Simulation summary

orthorhombic ordered Sn0.5Si0.25Ge0.25S2 (Pmmm); MACE-MPA-0 (machine-learned potential); lowest zone-centre optic mode frequency (negative when imaginary): -169.9 cm-1
orthorhombic Ti3VSi8 (Amm2); LDA; mean density of states in a window of roughly ±0.4 eV centred on EF: 0.363 states/eV per atom
cubic CoTi (Pm-3m); r²SCAN; volume per atom: 13.3 Å^3/atom
L12 FeNi3 (Pm-3m); MEAM (force field); bulk modulus K: 184 GPa
monoclinic ordered Hg0.25Zn0.75S0.5Se0.5 (Cm), +1.5% strain along [100], no Poisson relaxation; r²SCAN; theoretical lowest direct band-gap energy E_dir: 0.844 eV
monoclinic In2AlP2As (Cm), uniaxial [010] strain of +1%; PBEsol (remark: doubtful); εs: 13.9
monoclinic Cu2InScO4 (P2/m); PBEsol; θD from elastic constants: 376.8 K
LiAuS2 (P1); PBEsol (remark: doubtful: it includes the strain energy of another functional's geometry); ΔE relative to the C2/c configuration: 35.74 meV atom⁻¹
Si2N2O (Cmc21); PET-MAD-S 1.6+D3(BJ) (machine-learned potential); volume per atom: 11.8 Å^3/atom [observed: volume 11.81 Å³/atom (diffraction)]
KTiOSe (Pmm2); SevenNet-0 (machine-learned potential) (remark: doubtful: it relaxed to a cell whose proportions differ from the given one's by over 8%); heat of formation: -1.68 eV per atom
tetragonal HfSiS (P4/nmm); PET-OMat-S (machine-learned potential); volume per atom: 16.7 Å^3/atom [observed: volume 16.52 Å³/atom (diffraction)]
MgHgSe2 (P3m1), -2.25% uniaxial strain along [1-100], other dimensions held; HSE06@PBE; theoretical lowest direct band-gap energy E_dir: 1.133 eV